Computed values

formula	symmetry	system	theory	mean atomic volume [Å^3/atom]	measured
Ba2SrZr2SnO9	#156	at 8 gigapascals	PBE	14	-
L12 Ni3Fe	Pm-3m	+1% biaxial strain in the (001) plane	LAK	12	unstrained Ni3Fe (Pm-3m): volume 11.14 Å³/atom (diffraction)
K4InTaCl12	#166	under biaxial strain of -3% in the (0001) plane	PBEsol	27	-
TmFe2In	#225	-	PBEsol	16	-
AlGaN2	P4/mmm	-	PBE+D3	9	-
RhSi (rhodium silicide)	#14	-1.2% uniaxial deformation along [001]	PET-OMAD-S (machine-learned potential)	13	unstrained RhSi (P21/c): volume 13.04 Å³/atom (diffraction)
RuCuAl4	P4/mmm	-	r2SCAN	16	-
SnGe5N8	#166	-	LDA	10	-
TaGeSi	Cm	-	PBE	16	-
Hf2NbN2	#160	-	SevenNet-0 (machine-learned potential)	13	-
tetragonal SrSnO3	I4/mcm	-	rigid-ion Morse (force field)	13	SrSnO3 (Pnma): volume 13.07 Å³/atom (diffraction)
alpha-quartz germanium dioxide	#154	+0.75% uniaxial deformation along [1-100]	SevenNet-0 (machine-learned potential)	14	unstrained GeO2 (P3221): volume 13.53 Å³/atom (diffraction)